[r2SCAN+rVV10] GeSb2Se2Te2 (#8): computed largest energy gap near the Fermi level = 0.234 eV, computed HOMO-LUMO energy gap ΔEHL = 0.234 eV
[hybrid DFT (HSE06)] Mg3Cd2HgTe6 (#156), neutral cadmium antisite on the magnesium site (site 3 of 3), calculated in a cell of 48 atoms: computed largest energy gap near the Fermi level = 1.327 eV, computed HOMO-LUMO energy gap ΔEHL = 1.327 eV
[r2SCAN+rVV10] Ni2SiO4 spinel: computed largest energy gap near the Fermi level = 2.442 eV, computed HOMO-LUMO energy gap ΔEHL = 2.442 eV
[hybrid DFT (HSE06)] defect chalcopyrite MnGa2Se4: computed largest energy gap near the Fermi level = 2.476 eV, computed HOMO-LUMO energy gap ΔEHL = 2.476 eV, maximum local spin moment = 4.478 μ_B; vs measured: optical gap = 2.5 eV (at 298 K, from a Tauc plot of absorption, on a single crystal), ordered moment = 4.8 μB (for Mn, neutron powder diffraction at 4.2 and 3 K)
[DFT (LDA)] Pb3Sn3SSe5 (P3m1), neutral S interstitial, 36-atom cell: computed largest energy gap near the Fermi level = 0.325 eV, computed HOMO-LUMO energy gap ΔEHL = 0.325 eV
[DFT (PBEsol)] FrICl2 (R-3m): computed largest energy gap near the Fermi level = 2.151 eV, computed HOMO-LUMO energy gap ΔEHL = 2.151 eV
[HSE06+D3(BJ)] Ca2Bi2Se5 (P-3m1), Mg substituting for Bi, 1 in 8: computed largest energy gap near the Fermi level = 1.401 eV, computed HOMO-LUMO energy gap ΔEHL = 0.000 eV
[HISS] CdSn3Se4 (#166): computed largest energy gap near the Fermi level = 0.283 eV, computed HOMO-LUMO energy gap ΔEHL = 0.283 eV
[hybrid DFT (HSE06)] LiAgGa2S4 (#82), zinc-for-silver substitution, sublattice concentration 1/4: computed largest energy gap near the Fermi level = 2.852 eV, computed HOMO-LUMO energy gap ΔEHL = 0.000 eV
[hybrid DFT (HSE06)] In8S11Br, sheet: computed largest energy gap near the Fermi level = 2.623 eV, computed HOMO-LUMO energy gap ΔEHL = 0.000 eV
[hybrid DFT (HSE06)] SrAl2S4 (#66), tin-for-aluminum substitution, sublattice concentration 1/12: computed largest energy gap near the Fermi level = 2.075 eV, computed HOMO-LUMO energy gap ΔEHL = 0.889 eV, total magnetic moment per cell = 1 μ_B, maximum local spin moment = 0.198 μ_B
[r2SCAN+D4] BeHg3Te4 (#121), cadmium-for-mercury substitution (site 2 of 2), sublattice concentration 1/12: computed largest energy gap near the Fermi level = 0.483 eV, computed HOMO-LUMO energy gap ΔEHL = 0.483 eV
[hybrid DFT (HSE06)] CdO (#87), neutral missing cadmium atom, calculated in a cell of 24 atoms (remark: doubtful): computed largest energy gap near the Fermi level = 0.906 eV; vs measured: undoped CdO (phase not stated): optical gap = 2.1 eV (table mostly from optical gaps)
[DFT (LDA)] pyrite-type SiN2, gallium-for-nitrogen substitution, sublattice concentration 1/32: computed largest energy gap near the Fermi level = 2.375 eV, computed HOMO-LUMO energy gap ΔEHL = 0.329 eV
[DSH] SrCO3 (#44), neutral missing oxygen atom (3-fold site), calculated in a cell of 30 atoms: computed largest energy gap near the Fermi level = 6.972 eV, computed HOMO-LUMO energy gap ΔEHL = 6.972 eV
[r2SCAN+SOC] AuGaTe2 (#1): computed largest energy gap near the Fermi level = 0.409 eV, computed HOMO-LUMO energy gap ΔEHL = 0.409 eV